compound  symmetry  system  method  remark  result  observed
GeSi5N8  I-4  C substituting for N (next to 1 Ge and 2 Si), 1 in 16  PBE  -  substitution energy 2.79 eV  -
CaMoS$_2$Cl  I-4m2  (100) facet, slab thickness = 5.7 Å  LDA  -  density of states within about 0.2 eV of the Fermi level 0.453 states/eV per atom  -
La$_2$NbCrGe$_6$  P-3m1  -  optB88-vdW  doubtful: it includes the strain energy of another functional's geometry  formation energy -0.51 eV per atom  -
PtSTe  P3m1  (11-20) facet, slab thickness = 3.8 Å  LDA  -  electron affinity 4.10 eV  -
wurtzite BN  -  N-site O, on 1 of 18 sublattice sites  r2SCAN  -  substitution energy 3.43 eV  -
FeSi-type RuSi  P2$_1$3  -  r2SCAN  -  calculated smallest direct gap 0.392 eV  band gap = 0.26 eV (electrical transport)
TiSiC$_2$  P3m1  Si-site Sb (site 1 of 2), on 1 of 8 sublattice sites  LDA  -  net spin moment of the cell 0.999 μB; largest spin moment on one atom 0.128 μB  -
K$_2$CdZnBi$_2$  P-6m2  (11-20) facet, slab thickness = 9.6 Å  PBE  -  ionization potential 3.76 eV  -
ZrTiCoSi$_2$  I-4m2  (100) facet, slab thickness = 7.6 Å  PBEsol  -  work function 4.14 eV  -
NiZrF$_6$  Fm-3m  Ni-site Al, on 1 of 4 sublattice sites  r2SCAN+rVV10  -  net spin moment of the cell 5 μB; largest spin moment on one atom 1.515 μB  -
monoclinic NaOH  P21/m  (110) surface, 9.4 Å film  LDA  -  ionization potential 4.53 eV  -
Janus SnSSe  -  nanosheet, 4L  PBE+D3(BJ)  -  cleavage energy 0.37 J/m²  -